Calculated properties

SOGGA predicts that W3RuCN [C2] has an average DOS within approximately ±0.4 eV of the Fermi level of 0.513 states/eV per atom.

HSE06 gives L12 Pt3Sn [Pm-3m] (+0.5% biaxial strain in the (111) plane) a mean atomic volume of 16.3 Å³/atom. Experimentally, unstrained Pt3Sn (Pm-3m) has a volume of 16.00 Å³/atom (diffraction).

r²SCAN gives CdPb2SSe2 [Cmc21] a max. Γ phonon freq. (computed cell) of 250.4 1/cm.

r²SCAN predicts that BaSeBr [Immm, #71] (uniaxial [010] strain of -4.5%) has a mean atomic volume of 36.4 Å³/atom.